With r²SCAN, we obtain for Mo2Si4TiZr (Pmm2, No. 25) a volume of 15.8 Å³ per atom. Calculations on CoFe (Cmmm) (-0.5% uniaxial strain along [001]) with MEAM (force field) yield a volume of 11.4 Å³ per atom. When unstrained CoFe (Pm-3m) is measured, the volume is 11.66 Å³/atom (diffraction). Calculations on In2LaO6Y (P3m1, No. 156) (at 3 GPa) with GGA-PBEsol yield a volume of 13.1 Å³ per atom. Calculations on Bi3Sr4 (I-43d, No. 220) with PET-OMat-S (machine-learned potential) yield a volume of 38.3 Å³ per atom. Measurements on it find a volume of 36.81 Å³/atom (diffraction). Calculations on L12 TaCo3 (Pm-3m) (at 1.5 GPa) with GGA-PBEsol yield a volume of 11.5 Å³ per atom. When TaCo3 (Pm-3m) at ambient pressure is measured, the volume is 12.36 Å³/atom (diffraction). With PET-MAD-S 1.6 (machine-learned potential), we obtain for CGeSiSn (Cm, No. 8) a volume of 18.3 Å³ per atom. With r²SCAN, we obtain for AgPtRu2 (P3m1, No. 156) a volume of 14.9 Å³ per atom. With EAM (force field), we obtain for Cu6MoZr (Pmm2, No. 25) a volume of 13.3 Å³ per atom.